First-principles data

Compound & Symmetry & System & Theory & Remark & Result & experiment \\
\hline
La$_2$Fe$_2$As$_3$ & P2/c & - & r²SCAN & - & site magnetic moment (max.) 3.03 μB; volume magnetization μ$_{0M}$ 0.00 T; absolute value of the spin polarization at E$_F$ 0.0 %; energy change from FM to the most stable non-FM ordering -80 meV per magnetic atom & - \\
aluminium arsenate (AlAsO$_4$) & C222$_1$ & - & r²SCAN & - & volume 15 A^3/atom & AlAsO4 (P3121): volume 13.68 Å³/atom (diffraction) \\
Mn$_5$O$_8$ & C2/m & - & r²SCAN & - & crystallographic density D$_x$ 4.98 g/cm3 & density 4.85 g/cm³ (monoclinic, 293 K) \\
MgZr$_2$ & I4/mmm & - & r²SCAN & - & heat of formation 0.0 eV per atom & - \\
Tl$_2$CdSnTe$_4$ & I$\bar{4}$2m & - & r2SCAN+rVV10 & - & conduction-band effective mass 0.21 m_e & - \\
Rb$_4$Fe$_3$Cl$_{12}$ & R$\bar{3}$m & - & r2SCAN+U+rVV10 & - & site magnetic moment (max.) 4.00 μB; volume magnetization μ$_{0M}$ 0.00 T; energy change from FM to the most stable non-FM ordering -6 meV per magnetic atom & - \\
K$_2$Ni$_2$CoF$_9$ & P3m1 & - & r2SCAN+U & - & crystallographic density D$_x$ 3.81 g/cm3; formation energy ΔE$_{cp}$ relative to the most competing phases 29 meV/atom & - \\
Mn5AsTe4 & R-3m & - & r²SCAN & - & crystallographic density D$_x$ 6.23 g/cm3; E$_{coh}$ per atom 3.29 eV per atom; electronic DOS g(E$_F$) 0.27 per eV per atom & - \\
B2 ScIr (110) & - & - & r²SCAN & - & surface formation energy 2.1 J m⁻² & - \\
CsTiVF6 & Imma & transition: Curie & r2SCAN fit to orders, Monte Carlo & - & Curie temperature from exchange parameters fitted to energies of magnetic configurations 85 K & - \\
CsTcBr$_3$ & P6$_3$/mmc & - & r2SCAN+rVV10 & - & theoretical VBM–CBM gap 0.0 eV & - \\
Ca3CrN3 & Cmcm & - & r²SCAN & - & volume 15 A^3/atom & volume 15.72 Å³/atom (diffraction) \\
lutetium orthotantalate (LuTaO$_4$) & P2$_1$ & - & GGA-PBE & - & heat of formation -3.1 eV per atom & - \\
CsPbSb & C2/m & - & r2SCAN+rVV10 & - & volume 42 A^3/atom & - \\
YHfNbO$_6$ & Pc & - & r²SCAN & - & heat of formation -3.5 eV per atom & - \\
cesium trichlorotitanate(III) (CsTiCl$_3$) & Imm2 & - & r2SCAN+rVV10 & - & heat of formation -2.1 eV per atom & CsTiCl3 (P63/mmc): formation enthalpy -245.7 kcal/mol \\
CsKCoO$_3$ & P2$_1$/m & - & HSE & - & heat of formation -1.3 eV per atom & - \\
GeTa$_4$O$_{12}$ & I$\bar{4}$ & - & r²SCAN & - & magnetic moment 0.0 μ_B/atom & - \\
Na$_3$NiSbO$_5$ & C2/m & - & r²SCAN & the magnetic order is undecided & magnetic moment 0.0 μ_B/atom & - \\
ScNiAl & P$\bar{6}$2m & no spin & r²SCAN & - & crystallographic density D$_x$ 4.61 g/cm3; E$_{coh}$ per atom 4.73 eV per atom; electronic DOS g(E$_F$) 0.84 per eV per atom & - \\
IrTeI & P2$_1$/m & - & r2SCAN+D4 & - & crystallographic density D$_x$ 8.75 g/cm3; formation energy ΔE$_{cp}$ relative to the most competing phases 38 meV/atom & - \\
Fe$_2$SeS & P4mm & - & r2SCAN+rVV10 & - & heat of formation -0.5 eV per atom & - \\
nitrosyl bromide (NOBr) & Pnma & - & an optimally tuned hybrid (PBE-based) & - & tuned percentage of short-range HF exchange 39.0 %; Wannier spread Ω of the orbital used for tuning 2.91 Å² & - \\
Re$_2$MnB$_2$ & P4/mbm & - & r²SCAN & - & heat of formation -0.3 eV per atom & - \\
GdPtCu$_3$Zn & P$\bar{6}$m2 & - & r²SCAN & - & heat of formation -0.4 eV per atom & - \\
KErTe2 & R-3m & - & optB86b-vdW & - & heat of formation -1.4 eV per atom & - \\
ThSi2-type BaGe2 & I41/amd & - & r²SCAN & - & volume 28 A^3/atom & volume 27.76 Å³/atom (diffraction) \\
Ti$_2$Sn & I4/mmm & - & GGA-PBE & - & theoretical VBM–CBM gap 0.0 eV & - \\
Ca$_2$CdSb$_2$ & Pnma & - & r2SCAN+rVV10 & - & heat of formation -1.0 eV per atom & - \\
Ba$_8$Ni$_2$Cd$_7$ & I4/mmm & - & r²SCAN & - & crystallographic density D$_x$ 5.57 g/cm3; formation energy ΔE$_{cp}$ relative to the most competing phases 87 meV/atom; E$_{coh}$ per atom 2.15 eV per atom; electronic DOS g(E$_F$) 0.82 per eV per atom & - \\
Rb$_2$PdF$_4$ & P4/mmm & - & r²SCAN & - & energy required to liberate one F$_2$ molecule 5.16 eV per molecule; weight fraction released as F$_2$ in the first step 10.8 % & - \\
Ba$_2$BiNiO$_6$ & Fm$\bar{3}$m & - & r2SCAN+U & - & magnetic moment 0.1 μ_B/atom & - \\